DFT results

[r2SCAN] ZrNbC2 (Pmmn): mean atomic volume = 12 Å^3/atom
[PET-MAD-S 1.6 (machine-learned potential)] GeSb2SeTe3 (R3m) (remark: doubtful: it includes the strain energy of another functional's geometry): enthalpy of formation = -0.1 eV atom⁻¹
[rev-vdW-DF2] GePb3C4 (Pmm2): enthalpy of formation = 1.0 eV atom⁻¹
[LAK] Zr2NbCN2 (Pm) (remark: doubtful: it includes the strain energy of another functional's geometry): enthalpy of formation = -1.0 eV atom⁻¹
[PBEsol] Mn3IrN (Pm-3m), -0.5% biaxial strain in the (001) plane (remark: doubtful): mean atomic volume = 10 Å^3/atom; vs experiment: unstrained Mn3IrN (Pm-3m): volume = 11.98 Å³/atom (diffraction)
[r2SCAN] InPtZn (Imma), +2.4% uniaxial strain along [001]: DOS within ~0.2 eV of EF = 0.280 states/eV per atom
[SevenNet-0 (machine-learned potential)] Fe2IrNi3B6 (Amm2) (remark: doubtful: it relaxed to a cell whose proportions differ from the given one's by over 8%): mean atomic volume = 8 Å^3/atom
[PBEsol] HfNb2TiO8 (Cmm2), +3% uniaxial strain along [001], other dimensions held: strain-induced change in total energy = 15.57 meV atom⁻¹, uniaxial tensile stress (negative in compression) = 12.76 GPa